crystal, space group, method, volume [Å³/atom], lab value
vacancy-ordered double perovskite Cs₂TeBr₆, -, LDA, 32.7, volume = 35.85 Å³/atom (diffraction)
YScGe₂, Pm, PBEsol, 20.4, -